Simulation summary

Compound & Space group & Case & Method & Volume per atom [Å3/atom] & experiment \\
\hline
Ta5Nb & P-3m1 & - & MACE-MPA-0 (machine-learned potential) & 18.3 & - \\
TlGeBiI6 & P312 & - & DFT-HSE06 & 45.4 & - \\
SrZrN2 & I-42d & - & OFR2 & 17.6 & - \\
UPtSn & P-62m & +1.5% uniaxial strain along [1-100] & DFT-PBEsol & 21.3 & unstrained UPtSn (F-43m): volume = 24.14 Å³/atom (diffraction) \\